formula & space group & case & functional & remark & result & measured \\
\hline
HfTiCAs & P63mc & - & HSE12+SOC & - & calculated electronic band gap 0.0 eV & - \\
Zn5S3SeTe & R3m & - & r2SCAN+rVV10 & doubtful: it includes the strain energy of another functional's geometry & enthalpy of formation -0.8 eV per atom & - \\
h-BN & P63/mmc & +1.5% shear, axes [0001] and [1-100] & r2SCAN+rVV10 & - & strain-induced change in total energy 0.036 meV/atom; shearing stress 0.091 GPa & - \\
MgCa2S3 & P-3m1 & - & GGA-PBEsol & - & static dielectric constant ε_0 13 & - \\
Al2CaO4 & P21/m & - & r2SCAN-L & - & calculated electronic band gap 5.3 eV & - \\
wurtzite BP & P63mc & +1% biaxial strain in the (10-10) plane & GGA-PBEsol & - & atomic volume 12 Å³ per atom & unstrained BP (F-43m): volume 11.77 Å³/atom (diffraction) \\
ScZn3InO6 & R3m & at 4 GPa & r²SCAN & - & lowest Γ-point phonon frequency excluding acoustic modes (imaginary reported as negative) 54.87 1/cm; average high-frequency dielectric constant 4.147; directionally averaged long-wavelength refractive index 2.036 & - \\
In3AuAs2Te2 & P-4m2 & - & HSE12 & - & calculated minimum direct band gap 0.195 eV & - \\